First-principles data

At the DFT-PBEsol level, As2 Ca1 Pd2 (space group I4/mmm) shows a lattice constant a of 4.281 Å, a unit-cell edge length c of 10.14 Å, a mass density of 7.199 g/cm3 and an average nearest-neighbor distance of 2.639 Å. Measurements on it find a = 4.299, c = 10.102 Å. According to DFT (LDA), Ge1 S4 Sb2 (space group R3m) (-0.75% isotropic strain within the (0001) plane) has a cell volume per atom of 21.5 Å³/atom. At the MACE-MPA-0 (machine-learned potential) level, rutile HfO2 (space group P42/mnm) (+3.6% biaxial strain in the (001) plane) shows a cell volume per atom of 13.4 Å³/atom. In experiments on unstrained HfO2 (P21/c), the volume is 11.53 Å³/atom (diffraction). According to DFT-PBE, La1 Li1 O6 Ti2 (space group P4/mmm) (remark: without LO-TO splitting) has an ω$_{max}$(Γ) of 771 cm-1. At the DFT-PBE level, Mg2 O3 Zn1 (space group Immm) (-1% isotropic strain within the (010) plane) shows a first-shell O bond distance (max.) of 2.157 Å and a relative change in the (010) interplanar spacing of 0.880 %. At the PET-MAD-S 1.6 (machine-learned potential) level, Cd6 S2 Se1 Te3 (space group Cm) shows a K$_{0}$ of 45 GPa. At the DFT-PBEsol level, B1 C2 N1 (space group Pmm2) shows a computed electronic band gap of 1.54 eV. Measurements on B1 C2 N1 (phase not stated) find a band gap of 2.1 eV (indirect, high-resolution EELS). According to DFT-PBE, Al1 B5 Cr2 Ta3 (space group P6$_{3}$/mmc) has a lattice constant a of 3.327 Å and a unit-cell edge length c of 27.11 Å. At the DFT-r2SCAN level, Cd1 Sc2 Te4 (space group I-4) (ε_[001] = -3%, uniaxial) shows a cell volume per atom of 37.2 Å³/atom. According to HSE06@PBE, O4 Se1 Sn1 (space group Pnma) (in the SnSO$_{4}$ lattice) has a computed electronic band gap of 3.96 eV. According to DFT (LDA), an atomically thin sheet of Sc2 Se2 Te1 (remark: doubtful) has a VBM depth below vacuum of 5.61 eV. At the DFT (LDA) level, ferroelectric NaNO$_{2}$ (ε_[010] = +1.6%, uniaxial) shows a wavenumber of the lowest-lying optical phonon at the Brillouin zone centre (negative if imaginary) of 148.1 cm-1. At the PET-OMAD-S (machine-learned potential) level, Sn2Si3CGe4 (space group R3m) (-1.5% biaxial strain in the (0001) plane) shows a cell volume per atom of 20.9 Å³/atom. At the DFT-r2SCAN level, MgLaScO4 (space group I4mm) (remark: doubtful) shows a harmonic mean of the directional hole effective masses of 1.881 m₀. According to DFT-PBEsol, HfW2ZrSi4 (space group Pm) has a cell volume per atom of 15.5 Å³/atom. According to DFT-r2SCAN, Al1 In2 Sb3 (space group I-4m2) (biaxially strained by +1% in the (001) plane, cell otherwise fixed) has an E$_{strain}$ of 2.173 meV atom⁻¹ and an average in-plane normal stress (+ tensile, − compressive) of 1.029 GPa. At the DFT-PBEsol level, cubic LaTiO$_{3}$ shows a cell volume per atom of 11.9 Å³/atom. As measured, it has a volume of 12.05 Å³/atom (diffraction). According to PBE+U, Rb2Fe2O3 (space group Pnma) has a cell volume per atom of 22.1 Å³/atom. At the DFT-r2SCAN level, Ag1 Mg1 Ni1 Y2 (space group Cmmm) (remark: doubtful: it includes the strain energy of another functional's geometry) shows a ΔH$_{f}$ of -0.35 eV/atom. At the DFT-PBE level, Fe5 Ni5 Y2 (space group Amm2) shows a first-shell Y bond distance (max.) of 3.238 Å. According to PET-OMAD-S (machine-learned potential), RhSi (space group P21/c) (-2.4% uniaxial strain along [001]) has a cell volume per atom of 12.8 Å³/atom. In the lab, unstrained RhSi (P21/c) shows a volume of 13.04 Å³/atom (diffraction). According to PET-OMat-S (machine-learned potential), Ga1 N3 Sc2 (space group I4/mmm) (ε_[001] = -2.4%, uniaxial) has a cell volume per atom of 11.0 Å³/atom. According to Stillinger-Weber (force field), Cd1 S1 Se2 Zn2 (space group Cm) (ε_[100] = -1%, uniaxial) has an E$_{strain}$ of 0.720 meV atom⁻¹ and a σ (uniaxial, tension positive) of -1.001 GPa. At the DFT (LDA) level, GaInY2As4 (space group P4/mmm) (remark: doubtful: it includes the strain energy of another functional's geometry) shows a ΔH$_{f}$ of -0.68 eV/atom.